Simulation summary

orthorhombic zinc monoarsenide (ZnAs) (#61), at the r²SCAN equilibrium geometry
functional: HSE06
computed bandgap energy: 0.90 eV
observed: band gap 0.9 eV (diffuse reflectance)

orthorhombic Bi6Cu3S10I (#62)
functional: AM05
mean atomic volume: 23.5 Å3/atom
observed: volume 23.98 Å³/atom (296 K, diffraction)

wurtzite copper(I) hydride
functional: MS2
formation energy from the elements: 0.18 eV/atom
observed: formation enthalpy 5.1 kcal/mol, or 0.111 eV/atom (298 K)

rhombohedral zinc germanate
functional: r2SCAN0
lattice constant a: 14.179 Å
length of lattice vector c: 9.472 Å
observed: a = 14.19, c = 9.46 Å (R-3)

monoclinic KSb (#14), using the r2SCAN-rVV10 relaxed structure
functional: LC-ωPBE
computed bandgap energy: 5.36 eV
observed: band gap 0.9 eV

skutterudite CoAs3 (Im-3)
functional: r²SCAN
computed Eg^dir: 0.18 eV
observed: band gap 0.18 eV (polycrystal, approximate, thermal activation, hot-pressed, Hall coefficient vs temperature)

pyrope garnet Mg3Al2Si3O12
functional: optB88-vdW
formation energy from the elements: -3.11 eV/atom
observed: formation enthalpy -6290.8 kJ/mol (pyrope, 298 K, calorimetric)

hexagonal close-packed magnesium metal
functional: BEEF-vdW
polycrystalline shear modulus G: 18.2 GPa
Young's modulus (isotropic average): 46.6 GPa
orientation-averaged Poisson's ratio: 0.280
elastic modulus C11: 61.0 GPa
elastic modulus C12: 25.2 GPa
elastic modulus C13: 21.0 GPa
observed: shear modulus 16.5 GPa (hcp), Young's modulus 44.7 GPa (hexagonal, 298 K), Poisson's ratio 0.291 (293 K, isotropic aggregate), C11 59.7 GPa (hcp, single crystal, 298 K), C12 26.2 GPa (hcp, single crystal, 298 K), C13 22 GPa (hexagonal, single crystal)

cubic aluminum antimonide
functional: r²SCAN
remark: without LO-TO splitting
maximum zone-center phonon frequency (no LO-TO splitting): 314 cm-1
observed: highest zone-centre phonon 319 cm⁻¹ (infrared reststrahlen reflectivity)

triclinic niobium pentabromide (NbBr5) (#2)
functional: vdW-DF-cx
formation energy from the elements: -0.86 eV/atom
observed: NbBr5 (phase not stated): formation enthalpy -133 kcal/mol (298 K)

spinel cadmium chromium selenide
functional: r2SCANh
lattice constant a: 10.801 Å
observed: a = 10.75 Å (spinel, 298 K)

tetragonal platinum manganese (MnPt) (#123)
functional: r2SCAN+rVV10
mean atomic volume: 14.5 Å3/atom
observed: volume 14.66 Å³/atom (diffraction)